Simulation summary

According to DFT-PBE, TlCdF3 (thallium cadmium fluoride) (space group I4/mcm) has a net moment of 0.00 μB/atom.
At the DFT-r2SCAN level, CsRuBr6 (space group F-43m) shows a net moment of 0.00 μB/atom.
According to DFT-r2SCAN, Ca2EuO3 (space group P-3m1) (remark: the magnetic order is undecided) has a net moment of 0.00 μB/atom.
At the DFT-PBE level, Re3S2I2Br3 (space group C2/m) shows a net moment of 0.00 μB/atom.
According to r2SCAN+rVV10, LuSbTe (space group P4/nmm) has a net moment of 0.00 μB/atom.
According to DFT-r2SCAN, NaCaScF6 (space group P-3) has a net moment of 0.00 μB/atom.
At the r2SCAN+U level, Mn2CrCl6 (space group Pnnm) shows a net moment of 0.00 μB/atom.
At the DFT-r2SCAN level, Al3NSO6 (space group R3m) shows a net moment of 0.00 μB/atom.
At the DFT-r2SCAN level, Pd2Pb15 (space group I4/m) shows a net moment of 0.00 μB/atom.
At the r2SCANh level, Cd4SiS6 (space group Cc) shows a net moment of 0.00 μB/atom.
At the r2SCAN+rVV10 level, CsAuAs2 (space group C2/m) shows a net moment of 0.00 μB/atom.
At the r2SCAN+U level, Sr2MnZrO6 (space group Fm-3m) shows a net moment of 0.00 μB/atom.
According to DFT-r2SCAN, PdGeF8 (space group Imm2) has a net moment of 0.00 μB/atom.
At the DFT-r2SCAN level, PaNiGe (space group Pnma) shows a net moment of 0.29 μB/atom.
According to r2SCAN+rVV10, Ho(OH)3 (holmium(III) hydroxide) (space group Imm2) (remark: 4f moments left out) has a net moment of 0.00 μB/atom. Measurements on Ho(OH)3 (P63/m) find a saturation moment per atom of 1.086 μB (single crystal, along c, saturation magnetization in fields up to 14 kG).
At the DFT-r2SCAN level, RbTlCl2 (space group Fd-3m) shows a net moment of 0.00 μB/atom.
According to r2SCAN+rVV10, CaPd2As2 (space group I4/mmm) has a net moment of 0.00 μB/atom.
According to r2SCAN+U, Cs2CrVF6 (space group I4/mmm) has a net moment of 0.00 μB/atom.
According to r2SCAN+rVV10, NaCuBr4 (space group P-1) has a net moment of 0.00 μB/atom.
According to r2SCAN+U, Eu2CrTaO6 (space group Fm-3m) has a net moment of 1.10 μB/atom.
At the DFT-r2SCAN level, LaRe3CoB4 (space group P-1) shows a net moment of 0.00 μB/atom.
At the DFT-r2SCAN level, LaGdAu2Ge2 (space group P3m1) shows a net moment of 0.00 μB/atom.
According to r2SCAN+rVV10, Cs2CaCl4 (space group I4/mmm) has a net moment of 0.00 μB/atom.
At the r2SCANh level, CaTiN2 (space group Pmmn) shows a net moment of 0.00 μB/atom.